First-principles data

Task: estimate the WC result for AgCoS2 [C2/m].
Answer: theoretical band gap 0.19 eV

Task: estimate the SevenNet-l3i5 (machine-learned potential) result for τ-MnAl ((110) plane strained biaxially by -1.6%).
Answer: energy relative to the unstrained cell 3.901 meV/atom and mean in-plane stress, positive in tension -3.028 GPa

Task: estimate the PET-OMat-S (machine-learned potential) result for HfZrLiZn [P4mm].
Answer: formation energy 0.05 eV per atom

Task: estimate the PET-OMat-S (machine-learned potential) result for LaAuCu4 [F-43m].
Answer: shear modulus (Hill average) 29.55 GPa, Young's modulus (Hill average) 80.47 GPa, elastic constant C11 135.1 GPa, elastic constant C12 77.97 GPa, elastic constant C44 30.21 GPa and Poisson's ratio (Hill average) 0.362

Q: What does PBEsol give for BeCd2Hg3Te6 [P3m1]?
A: The bulk modulus is 43 GPa.

Task: estimate the r2SCAN result for Cr2MoFe6Si3 [Immm] (remark: doubtful: the cell and its end members may not have kept one structure).
Answer: energy of mixing from CrFe2Si and MoFe2Si in the Fm-3m structure 12.38 meV/atom

Task: estimate the HSE06 result for TiNb2 [Cmmm] (remark: without LO-TO splitting).
Answer: highest zone-center phonon frequency 240 cm⁻¹

Q: What does r2SCAN+D4 give for Cd2Zn3S2Te3 [R3m]?
A: The formation energy is -0.64 eV per atom.

Q: What does r2SCAN give for K2ThCu2S4 [C2/m] ((100) plane strained biaxially by +0.5%)?
A: The lattice constant a is 14.52 Å, the lattice constant b is 4.033 Å, the lattice constant c is 7.656 Å, the density is 4.472 g/cm³, the mean distance to the nearest neighbour is 2.593 Å and the shortest distance from K to its first shell of neighbours is 3.189 Å.
In experiments on K2ThCu2S4 (C2/m), a = 14.522, b = 4.026, c = 7.566 Å (on the paper's own axes).

Q: What does PBEsol give for MgHg2O3 [Immm] (remark: doubtful)?
A: The mean distance to the nearest neighbour is 2.208 Å, the lattice constant b is 4.452 Å and the lattice constant c is 10.54 Å.

Task: estimate the PBEsol result for Sr2AlNbO6 [Fm-3m].
Answer: bulk modulus 180 GPa

Task: estimate the HSE06 result for IrPt2Ag [Pmmm] (cell parameters taken from IrPt2Cu) (remark: without LO-TO splitting).
Answer: highest zone-center phonon frequency 245 cm⁻¹